| compound | space group | system | theory | remark | result | measured |
|---|---|---|---|---|---|---|
| SmF₃ | P3̄c1 | - | DFT (r2SCAN) | - | atomic volume 12.2 A^3/atom | SmF3 (Pnma): volume = 13.00 Å³/atom (diffraction) |
| Hf2S | P63/mmc | (0001) surface, another cut | DFT (r2SCAN) | - | surface energy γ 2.04 J/m^2 | - |
| MeSi(NMe2)3 at 200 °C | - | - | B3LYP-D3(BJ) energies with OrbMol vibrations in transition-state theory and a hole-coating simulation | - | log10 fractional coverage, slower-reacting surface -10.6 | - |
| H in a dilute Al–Sc alloy (10000 ppm Sc) at 150 °C | - | - | DFT-PBE | - | migration energy 0.152 eV; binding energy at the trapping site 0.223 eV | - |
| ScY₃O₆ | R3̄ | - | DFT (r2SCAN) | - | net magnetic moment μ 0.00 μB per atom | - |
| CsCl-type RuV | - | without spin polarization | r2SCAN+rVV10 | - | computed energy band gap 0.00 eV | RuV (CsCl type, Pm-3m): band gap = 0 eV (a metal, no gap) |
| Pt₂BaAs₂(113) | P4/mmm | - | DFT (r2SCAN) | - | work function φ 3.62 eV | - |
| Mg₃Sc | Fm3̄m | - | DFT (r2SCAN) | - | atomic volume 22.3 A^3/atom | - |
| TaSiAs | P4/nmm | - | r2SCAN+rVV10 | - | atomic volume 16.0 A^3/atom | volume = 16.03 Å³/atom (diffraction) |
| W₂Li₂O₇ | I4/mmm | - | r2SCAN+D4 | - | E_f -2.23 eV atom⁻¹ | - |
| PdAcSi₃ | I4mm | - | DFT (r2SCAN) | - | E_f -0.68 eV atom⁻¹ | - |
| WSe2, doped with 10^19.7 cm⁻³ Ta, grown at 1100 °C with anion share 0.3 | - | - | VASP (PBEsol with hybrid band edges) | an upper limit | log₁₀(compensating charge density/cm⁻³) 12 | - |